Computed values

According to DFT (PBEsol), a neutral Se vacancy (V_Se) (site 1 of 2) in ordered CdS0.75Se0.25 [R3m, no. 160] (48-site supercell) has a theoretical widest DOS gap near the Fermi level EF of 0.768 eV and a theoretical occupied-unoccupied gap of 0.768 eV.
At the DD-RSH-CAM level, ZnWO4 [P2/c, no. 13] shows a theoretical widest DOS gap near the Fermi level EF of 5.578 eV and a theoretical occupied-unoccupied gap of 5.578 eV.
At the DFT (LDA) level, ScCuSnS3 [P21/m, no. 11] shows a theoretical widest DOS gap near the Fermi level EF of 0.814 eV and a theoretical occupied-unoccupied gap of 0.814 eV.
At the hybrid DFT (HSE06) level, a neutral P-on-Ge antisite defect (P_Ge) in PbGeP2O8 [C2/c, no. 15] (48-site supercell) shows a theoretical widest DOS gap near the Fermi level EF of 3.567 eV, a theoretical occupied-unoccupied gap of 1.452 eV, a total spin magnetic moment of the cell of 1 μB and a maximum local spin moment of 0.301 μB.
At the DFT (r2SCAN) level, a neutral Se vacancy (V_Se) (site 4 of 5) in ordered Sn0.125Ge0.875Se0.875Te0.125 [Pmm2, no. 25] (32-site supercell) shows a theoretical widest DOS gap near the Fermi level EF of 0.295 eV and a theoretical occupied-unoccupied gap of 0.000 eV.
At the DFT (r2SCAN) level, Au on the vanadium site (Au_V) in LuVO4 [C2/c, no. 15] (sublattice concentration 1/4) shows a theoretical widest DOS gap near the Fermi level EF of 1.345 eV and a theoretical occupied-unoccupied gap of 1.345 eV. Experiment gives undoped LuVO4 (I41/amd) a band gap of 3.8 eV (single crystal).
According to DD-r2SCANH, Cd substituting for Sn in 4H-SnS2 [P63mc] (1 in 18) has a theoretical widest DOS gap near the Fermi level EF of 1.251 eV, a total spin magnetic moment of the cell of 2 μB and a maximum local spin moment of 0.254 μB. As measured, undoped SnS2 (4-layer polytype, P63mc) has a band gap of 2.22 eV (optical absorption).
At the r2SCANh+SOC level, a neutral As-on-P antisite in In3GaP2As2 [Fmm2] (32-atom cell) shows a theoretical widest DOS gap near the Fermi level EF of 1.052 eV and a theoretical occupied-unoccupied gap of 1.052 eV.
At the r2SCAN0 level, Hf on the Ba site (Hf_Ba) in Ba3W2O9 [R-3c, no. 167] (sublattice concentration 1/6) shows a theoretical widest DOS gap near the Fermi level EF of 3.005 eV and a theoretical occupied-unoccupied gap of 2.796 eV.
At the SCAN+rVV10 level, ordered YSc1.5In1.5N4 [Cmm2, no. 35] shows a theoretical widest DOS gap near the Fermi level EF of 1.738 eV and a theoretical occupied-unoccupied gap of 1.738 eV.
At the hybrid DFT (HSE06) level, Cd2AlBiO6 [R3, no. 146] (remark: doubtful) shows a theoretical widest DOS gap near the Fermi level EF of 2.167 eV.
At the r2SCAN+rVV10 level, P substituting for As (site 2 of 6) in InAl2As3 [P3m1] (1 in 24) shows a theoretical widest DOS gap near the Fermi level EF of 1.339 eV and a theoretical occupied-unoccupied gap of 1.339 eV.
According to sX-LDA, Ta on the Al site (Ta_Al) in orthorhombic perovskite ScAlO3 (12.5% Ta-doped) has a theoretical widest DOS gap near the Fermi level EF of 4.124 eV, a theoretical occupied-unoccupied gap of 1.513 eV, a total spin magnetic moment of the cell of 2 μB and a maximum local spin moment of 1.210 μB.
At the hybrid DFT (HSE06) level, Ag on the Al site (Ag_Al) (4-fold site) in sillimanite (Al2SiO5) [Pnma, no. 62] (sublattice concentration 1/16) shows a theoretical widest DOS gap near the Fermi level EF of 4.913 eV and a theoretical occupied-unoccupied gap of 1.890 eV. When undoped Al2SiO5 (Pnma) is measured, the band gap is 9.1 eV (single crystal, XPS valence edge plus core-level electron energy loss onset).
At the PBEsol0 level, ordered Hg0.5Zn0.5S0.5Te0.5 [P-4m2, no. 115] shows a theoretical widest DOS gap near the Fermi level EF of 1.288 eV and a theoretical occupied-unoccupied gap of 1.288 eV.
At the r2SCAN+D3(BJ)-ATM level, a neutral Sr vacancy (V_Sr) (3-fold site) in Sr2Zn2Sb2O [P63/mmc, no. 194] (42-site supercell) (remark: doubtful: the moment doesn't fit the electron count, so bands are partly filled on this k-mesh) shows a theoretical widest DOS gap near the Fermi level EF of 0.812 eV and a theoretical occupied-unoccupied gap of 0.000 eV.